At the r²SCAN level, a (100)-oriented triclinic W2RuSe4 surface in P-1 (13.1 Å slab) shows an electron affinity χ of 4.34 eV.

According to HISS, the (11-20) surface of ZnO in R3m (6.4 Å film) has an electron affinity χ of 3.61 eV. As measured, ZnO (P63mc) has an electron affinity of 4.38 eV ((11-20) face).

According to PBEsol, a (010)-oriented monoclinic ordered Cd0.2Hg0.2Zn0.6Te surface in Cm (6.6 Å slab) has an electron affinity χ of 3.67 eV.

At the r2SCAN+SOC level, a (11-20)-oriented hexagonal CaHSBr surface in P6_3mc (4.3 Å slab) shows an electron affinity χ of 2.29 eV.

At the PBEsol level, the (110) surface of Fr2Se3 in Cmc21 (19.5 Å film) shows an electron affinity χ of 2.89 eV.

At the r²SCAN level, a (100)-oriented orthorhombic ordered K0.2Na0.8I surface in Immm (4.6 Å slab) shows an electron affinity χ of 1.76 eV.

At the TPSS level, the (010) surface of Sr2Ag2ZrS5 in C2/m (7.7 Å film) shows an electron affinity χ of 3.39 eV.

According to PBEsol, a (110)-oriented orthorhombic KTlSe3 surface in Cmc2_1 (18.0 Å slab) has an electron affinity χ of 4.18 eV.

According to PBEsol, a (11-20)-oriented hexagonal CsZnAs surface in P-6m2 (6.3 Å slab) has an electron affinity χ of 2.50 eV.

According to rVV10, a sheet of YBiO2I2 in P4mm (2 layers) (remark: doubtful) has an electron affinity χ of 4.75 eV.

At the vdW-DF level, a sheet of SnO in Pca21 (1 layer) shows an electron affinity χ of 2.31 eV. In the lab, SnO (P4/nmm) shows an electron affinity of 3.8 eV (printed film about 4 nm thick, UPS).

At the r²SCAN level, a (001)-oriented pyrite-type SnN2 surface (7.6 Å slab) shows an electron affinity χ of 3.87 eV.